First-principles data

HSE06 run on RbVBr6 (F-43m), in the unit cell of CsVBr6 finished: theoretical smallest direct gap = 1.467 eV, median energy of the optical transitions = 3.967 eV
SevenNet-l3i5 (machine-learned potential) run on Ir3Cu5 (P4mm) (remark: without LO-TO splitting) finished: highest zone-center phonon = 213 cm-1
LDA run on monoclinic CoGe (C2/m) finished: density of states within about 0.2 eV of the Fermi level = 0.561 states/eV per atom
AM05 run on Ba3SrNi4O8 (Imm2) (remark: doubtful: the gap is so narrow that the bands may be crossed or inverted) finished: theoretical band gap = 0.12 eV
HSE06 run on ZnMnO2F2 (Cmmm) finished: density of states within about 0.2 eV of the Fermi level = 0.128 states/eV per atom, spin polarisation near the Fermi level = 99.96 %, largest spin moment on one atom = 3.053 μB
LAK run on Mg5Hg3 (Cmmm) (remark: doubtful: it includes the strain energy of another functional's geometry) finished: formation energy = 0.06 eV/atom [expt.: Mg5Hg3 (P63/mcm): formation enthalpy -217 kJ/mol (298 K, Knudsen effusion mass spectrometry)]
SCAN+rVV10 run on Ti2AuAg (Pmm2) (remark: doubtful: it includes the strain energy of another functional's geometry) finished: energy relative to the Pmma structure = 17.03 meV/atom
r²SCAN run on VRh6In (P4/mmm) finished: elastic constant C33 = 330.2 GPa, elastic constant C44 = 132.1 GPa, Poisson's ratio (Hill average) = 0.297, longitudinal speed of sound in a polycrystal = 5.832 km/s, transverse speed of sound in a polycrystal = 3.135 km/s, elastic Debye temperature = 429.7 K
LDA run on Mn2AlB2 MAB phase (Cmmm), +2.4% biaxial strain in the (001) plane finished: density of states within about 0.2 eV of the Fermi level = 0.672 states/eV per atom, spin polarisation near the Fermi level = 11.78 %, largest spin moment on one atom = 0.399 μB [expt.: unstrained Mn2AlB2 (Cmmm): ordered moment 0.71 μB (for Mn, 1.6 K, neutron powder diffraction)]
PET-MAD-S 1.6+D3(BJ) (machine-learned potential) run on InN (P42/mnm) finished: formation energy = -0.12 eV/atom [expt.: InN (wurtzite, P63mc): formation enthalpy -4.6 kcal/mol (298 K)]
GFN1-xTB (tight binding) run on ordered In0.5Ga0.5As (P3m1) finished: volume = 25.3 Å³/atom
AM05 run on GaAlAsSb (P2/m) finished: theoretical band gap = 0.00 eV
LAK run on La2GeBr2 (P-3m1), +3.38% shear strain between [1-100] and [11-20] finished: hole mass (harmonic mean over directions) = 0.943 m_e
PBEsol run on CaMnO2 (P4/mmm), spins up-down-up-down finished: magnetic moment = 0.00 μB/atom
PBEsol run on LuGa2Al4P7 (Imm2), at 0.5 GPa finished: theoretical band gap = 0.91 eV
SevenNet-l3i5 (machine-learned potential) run on MnCu14Ge (P4/mmm) finished: bulk modulus = 144 GPa
HSE06 run on CsAlTe2 (Immm), under an applied pressure of 8 GPa finished: longest distance from Cs to its first shell of neighbours = 3.711 Å, change in volume = -29.80 %
MS0 run on Hf2N2Se (P63/mmc), +1.6% (0001) biaxial strain, out-of-plane dimension fixed finished: hole mass (harmonic mean over directions) = 0.411 m_e, energy relative to the unstrained cell = 8.865 meV/atom, mean in-plane stress, positive in tension = 6.386 GPa
SevenNet-0 (machine-learned potential) run on Ti4NbC3N2 (R-3m) finished: shear modulus (Hill average) = 139.1 GPa, Young's modulus (Hill average) = 357.2 GPa, elastic constant C11 = 454.1 GPa, elastic constant C12 = 182.8 GPa, elastic constant C13 = 196.6 GPa, elastic constant C33 = 421.8 GPa
HISS run on LiLa2FeO6 (R-3), ε_[0001] = -1.5%, uniaxial (remark: not the ground state) finished: theoretical band gap = 2.93 eV
r²SCAN run on NiAu2CuSn2 (Immm) finished: theoretical band gap = 0.00 eV
PET-MAD-S 1.6 (machine-learned potential) run on Cs2La2Bi2S (I4/mmm) finished: bulk modulus = 22 GPa
PET-OMAD-S+D3(BJ) (machine-learned potential) run on TaNbI6Br2 (C2), ε_[010] = +1.5%, uniaxial finished: energy relative to the unstrained cell = 1.428 meV/atom, uniaxial stress, positive in tension = 0.999 GPa
MGGAC run on Nb3Ag (P4/nmm) finished: theoretical band gap = 0.00 eV [expt.: Nb3Ag (phase not stated): band gap 0 eV (a metal, no gap)]